Simulation summary

Task: estimate the r²SCAN result for tetragonal AgLuS2 in I41/amd.
Answer: hole effective mass (harmonic mean over directions) 0.527 m_0

Q: What does GGA-PBEsol give for orthorhombic Mo3RuSi8 in Cmmm (same cell size and shape as RuCo3Si8)?
A: The mean nearest-neighbor separation is 2.314 angstrom and the avg. NN distance at the Mo site (8 neighbors) is 2.354 angstrom.

Q: What does r²SCAN give for rhombohedral HgCdC2S6 in R-3?
A: The volume per atom is 21 A^3/atom.

Q: What does GGA-PBE give for CaMn5Ir2 in Amm2?
A: The theoretical bandgap energy is 0.0 eV.

Q: What does GGA-PBEsol give for delafossite CoPdO2 (remark: doubtful)?
A: The DOS near EF (about ±0.2 eV) is 0.188 states/eV per atom.

Task: estimate the HSE result for tetragonal AlInPSb in P-4m2 (same cell size and shape as InAlAsSb).
Answer: theoretical smallest direct gap 0.767 eV

Task: estimate the PBE+D3(BJ)+SOC result for bcc Ca.
Answer: DOS near EF (about ±0.2 eV) 1.595 states/eV per atom and Fermi velocity averaged over the Fermi surface 3.238 10⁵ m/s

Q: What does GGA-PBE give for rhombohedral Zr2ZnMgO6 in R3?
A: The hole effective mass (harmonic mean over directions) is 1.785 m_0.

Q: What does GGA-PBEsol give for alpha-Ga2O3?
A: The theoretical bandgap energy is 2.7 eV.
Experimentally, it has a band gap of 5.1 eV (α, corundum).

Q: What does PET-OMat-S (machine-learned potential) give for Pb3CdTe4 in Imma?
A: The ΔHf is -0.4 eV/atom.

Q: What does PBE+D3(BJ) give for monoclinic In4Te2SeS in Cm (remark: without LO-TO splitting)?
A: The highest Γ-point phonon frequency is 263 cm^-1.

Task: estimate the r²SCAN result for hexagonal BiNa3 in P63/mmc (remark: doubtful).
Answer: c-axis lattice parameter 9.624 angstrom
In the lab, it shows a = 5.448, c = 9.655 Å (Na3As type).

Task: estimate the GGA-PBEsol result for monoclinic Ti2ZrGeO8 in P2 ([010] axis strained uniaxially by -1.5%).
Answer: electron band mass 1.06 m_0

Q: What does GGA-PBE give for orthorhombic VTiSi2 in Pmm2 ((010) biaxial strain, ε = +1.2%)?
A: The volume per atom is 14 A^3/atom.

Q: What does GW (G0W0 from PBE) give for monoclinic HfO2 in P21/c (-1% biaxial strain in the (100) plane)?
A: The theoretical smallest direct gap is 5.571 eV.
As measured, unstrained HfO2 (monoclinic, P21/c) has a smallest direct gap of 5.61 eV (powder, 300 K, diffuse reflectance).

Task: estimate the CHGNet 0.3.0 (machine-learned potential) result for tetragonal NbFeBa2O6 in P4/mmm ((001) biaxial strain, ε = +2.4%).
Answer: volume per atom 14 A^3/atom

Task: estimate the MACE-MPA-0 (machine-learned potential) result for tetragonal SnAl2SrO6 in P4/mmm.
Answer: GH 50.59 GPa, Young's modulus E in the Hill approximation 137.7 GPa, elastic modulus C11 218.4 GPa, elastic modulus C12 156.9 GPa, elastic modulus C13 112.4 GPa and elastic modulus C33 290.1 GPa

Q: What does mBJ give for orthorhombic Pb2SrBaO6 in Pmma (Pmma ordering, 67% unlike pairs)?
A: The electron band mass is 0.40 m_0.

Q: What does SevenNet-l3i5 (machine-learned potential) give for monoclinic ZnPtHf4 in C2/m?
A: The incompressibility is 132 GPa.

Task: estimate the DFT-LDA result for trigonal HfSeS in P-3m1 ((0001) biaxial strain, ε = +3%).
Answer: volume per atom 23 A^3/atom

Q: What does DFT-LDA give for monoclinic ordered Ge0.5Si0.5O2 in C2 ([001] axis strained uniaxially by -1.5%) (remark: doubtful)?
A: The hole effective mass (harmonic mean over directions) is 4.297 m_0.

Q: What does MACE-MPA-0 (machine-learned potential) give for monoclinic Al2GeSiO7 in Cm?
A: The incompressibility is 161 GPa.

Q: What does rSCAN give for orthorhombic Ga2HgS4 in Ama2?
A: The electron band mass is 0.24 m_0.

Q: What does HSE give for tetragonal MgCd2Se3 in I-4m2?
A: The theoretical bandgap energy is 2.2 eV.